First-principles data

Formula, Space group, Case, Theory, Remark, Result, experiment
LiAlI4, No. 82, "(100)-plane biaxial strain: -1.5%, cell clamped out of plane", hybrid DFT (HSE06), -, computed minimum direct band gap 4.935 eV; strain energy 0.797 meV atom⁻¹; average in-plane stress (tensile positive) -0.205 GPa, -
Ba2Au3Ga, No. 25, -, DFT (r2SCAN), -, E_form -0.75 eV/atom, -
AlGe2Sb, I-42d, on the lattice of GaGe2Sb, SevenNet-l3i5 (machine-learned potential), -, lowest optical-branch frequency at the BZ center (negative for an imaginary mode) 55.47 cm^-1, -
rock-salt ZnO, Fm-3m, -0.5% uniaxial strain along [111], PBEsol+D4, without LO-TO splitting, highest optical phonon frequency at Γ 245 cm^-1, "unstrained ZnO (P63mc): highest zone-centre phonon = 551.7 cm⁻¹ (single crystal, 10 K, inelastic neutron scattering)"
Hg4Cu4As3P, No. 107, -, hybrid DFT (HSE06), -, E_form 0.11 eV/atom, -
Pb5SSe3Te, No. 107, -, GFN1-xTB (tight binding), -, lowest optical-branch frequency at the BZ center (negative for an imaginary mode) -68.07 cm^-1, -
Dy4Pt4BiSb3, No. 215, -, PET-OMat-S (machine-learned potential), -, cell volume per atom 24.4 Å3/atom, -
spinel In5AgS8, -, -, DFT (r2SCAN), -, cell volume per atom 23.0 Å3/atom, -
Ti2ZnPb, P4/mmm, -, PET-MAD-S 1.6 (machine-learned potential), -, single-crystal elastic constant C44 67.91 GPa; Poisson's ratio (Hill) 0.300; polycrystalline longitudinal elastic wave velocity v_l 4.321 km s⁻¹; polycrystalline transverse sound velocity 2.310 km s⁻¹; Debye temperature (elastic) 293.8 K, -
Zr3TaC4, Cmmm, -, BLYP, -, DOS within ~0.2 eV of E_F 0.227 states/eV per atom, -
CaZnIn, No. 12, -, hybrid DFT (HSE06), -, E_form -0.40 eV/atom, -
La4Ir4NiPd, No. 12, -, SevenNet-0 (machine-learned potential), -, cell volume per atom 22.1 Å3/atom, -
MgIn2SnAs4, No. 121, (001) plane strained biaxially by +0.5%, DFT (LDA), -, cell volume per atom 27.3 Å3/atom, -
Cu2GaBSe4, No. 82, -, DFT-PBEsol, -, single-crystal elastic constant C33 117.2 GPa; single-crystal elastic constant C44 50.92 GPa; Poisson's ratio (Hill) 0.299; polycrystalline longitudinal elastic wave velocity v_l 4.861 km s⁻¹; polycrystalline transverse sound velocity 2.604 km s⁻¹; Debye temperature (elastic) 324.9 K, -
Rb4HCl2Br, P2/m, -0.5% uniaxial strain along [100], hybrid DFT (HSE06), -, computed minimum direct band gap 4.682 eV; strain energy 0.045 meV atom⁻¹; longitudinal stress in uniaxial tension (+) or compression (−) -0.079 GPa, -
YIn4GaN6, No. 12, -, DFT (r2SCAN), -, hole effective mass m_h* harmonically averaged over directions 0.448 mₑ, -
Rb2PbAs2, No. 72, -, DFT-PBEsol, -, E_form -0.24 eV/atom, -
cubic double perovskite Sr2AlNbO6, -, -, hybrid DFT (HSE06), -, E_form -3.15 eV/atom, -
stibnite Sb2S3, Pnma, +3% biaxial strain in the (001) plane, rVV10, -, cell volume per atom 26.4 Å3/atom, unstrained Sb2S3 (Pnma): volume = 24.37 Å³/atom (diffraction)
hexagonal La2O3, -, uniaxial strain ε = +3% along [11-20], PBEsol+D3(BJ), -, strain energy 4.491 meV atom⁻¹; longitudinal stress in uniaxial tension (+) or compression (−) 3.183 GPa, -
Sc6Tl2InS3, No. 12, -, DFT (r2SCAN), -, average Tl-site bond length (6 nearest neighbors) 3.079 angstrom, -
HfSn2O6, No. 162, -, DD-RSH-CAM, -, computed VBM–CBM gap 6.12 eV, -
SiSSe, No. 12, -, HSE06+D3(BJ), -, computed VBM–CBM gap 3.18 eV, -
SnPb3S8, No. 89, -, DFT-PBEsol, -, bulk elastic modulus 60 GPa, -
HfZrCo2Zn, Imm2, -, DFT-PBEsol, -, DOS within ~0.2 eV of E_F 0.884 states/eV per atom; Hill-averaged shear modulus G_H 48.78 GPa; Hill Young's modulus E_H 133.0 GPa; Poisson's ratio (Hill) 0.363; polycrystalline longitudinal elastic wave velocity v_l 4.779 km s⁻¹; polycrystalline transverse sound velocity 2.213 km s⁻¹, -
Nb4WC2N3, No. 187, -, DFT (r2SCAN), -, density 9.480 g cm⁻³; mean nearest-neighbor separation 2.218 angstrom; lattice constant a 2.963 angstrom; cell parameter along the c axis 14.32 angstrom; average W-site bond length (6 nearest neighbors) 2.198 angstrom, -
TiV2C2, Immm, -, PET-OMAD-S (machine-learned potential), -, cell volume per atom 10.8 Å3/atom, -
Sr2GeSiN4, No. 82, -, DFT (r2SCAN), without LO-TO splitting, highest optical phonon frequency at Γ 861 cm^-1, -
TiAg2Au, I4/mmm, -, DFT (r2SCAN), doubtful: it relaxed to a cell whose proportions differ from the given one's by over 8%, E_form -0.06 eV/atom, -
In2SnI4, No. 12, -, DFT-PBEsol, -, cell volume per atom 42.7 Å3/atom, -
Rb2PtSe2, No. 71, (100) plane strained biaxially by +3.6%, SOGGA, without LO-TO splitting, highest optical phonon frequency at Γ 223 cm^-1, -
Ba3Sn2O7, No. 65, (001) plane strained biaxially by +1%, DFT (r2SCAN), -, lattice constant a 4.206 angstrom; cell parameter along the c axis 4.063 angstrom; density 6.589 g cm⁻³; mean nearest-neighbor separation 2.253 angstrom; minimum first-shell coordination distance d_min of Ba 2.810 angstrom; distance from Ba to its farthest first-shell neighbor 2.949 angstrom, -